First-principles data

According to GGA-PBEsol, Fe5CoNi2 (space group I4/mmm) (+1% biaxial strain in the (001) plane) has a strain normal to the (001) plane of -1.075 %. At the MACE-MPA-0 (machine-learned potential) level, Bi2Au2Sn (space group P3m1, #156) (remark: doubtful: it relaxed to a cell whose proportions differ from the given one's by over 8%) shows a lowest optical phonon at the zone centre (negative if imaginary) of 38.81 cm⁻¹. According to GGA-PBEsol, Ba2CoPtN (space group P4/mmm) (at 4 GPa) has a net moment of 0.00 μB per atom. According to GGA-PBEsol, Nb2Au (space group I4/mcm) has a calculated band gap of 0.00 eV. According to r²SCAN, TaNbCo6 (space group Pmm2, #25) has a bulk modulus of 207 GPa. According to PBEsol+DMFT, ScCoF6 (space group R-3) (on the lattice of TlCoF6) has a largest lasting moment of a d shell in the paramagnet of 3.818 μB and a largest instantaneous moment of a d shell of 3.840 μB. In experiments on unstrained UCu2Si2 (I4/mmm), the band gap is 0 eV (a metal, no gap). According to HSE, UCu2Si2 (space group P4/nmm, #129) ((100) plane strained biaxially by +1%) has a calculated band gap of 0.00 eV. According to DFT-LDA, 2H-YCuO2 ((0001) plane strained biaxially by -1.5%) (remark: doubtful) has a hole mass (harmonic mean over directions) of 1.573 m_e. According to HSE06@PBE, InGa7Se7S (space group P3m1, #156) ((0001) plane strained biaxially by +2%) has a calculated smallest direct gap of 1.121 eV. According to r²SCAN, W2RuCu (space group P4/mmm) has an energy of formation of 0.21 eV per atom. According to MVS, CaAgSb (space group Pnma, #62) ((001) plane strained biaxially by +1.5%) has a median energy of the optical transitions of 3.314 eV. According to r²SCAN, Co3Zn2Si (space group P-3m1, #164) has a calculated band gap of 0.00 eV.